DFT results

When AgCuPdSn (Pm) (+2.4% biaxial strain in the (100) plane) is calculated with r2SCAN, the cell volume per atom is 16.6 A^3/atom.
When Ta3VO10 (Pm) (-1% uniaxial strain along [100]) is calculated with PET-OMat-S (machine-learned potential), the cell volume per atom is 13.7 A^3/atom.
When Ba2FeNbO6 (P4/mmm) (P4/mmm order with 67% unlike pairs) is calculated with PBEsol, the cell volume per atom is 13.1 A^3/atom.
We ran PET-MAD-S 1.6 (machine-learned potential) on dimolybdenum nitride (Mo₂N) (I4₁/amd) and found that its cell volume per atom is 11.9 A^3/atom. Measurements on Mo2N (I41/amd) find a volume of 11.76 Å³/atom (diffraction).
When PtNiSi (I-4m2) is calculated with PBEsol, the cell volume per atom is 13.7 A^3/atom.
When Ni₂CuIn₃ (Cmmm) is calculated with LDA, the cell volume per atom is 16.6 A^3/atom.
When BaNi4In2Si4 (I-42m) is calculated with PBE, the cell volume per atom is 17.0 A^3/atom.
When AlBNP (P-6m2) (+1.5% biaxial strain in the (0001) plane) is calculated with PET-OMat-S+D3(BJ) (machine-learned potential), the cell volume per atom is 14.6 A^3/atom.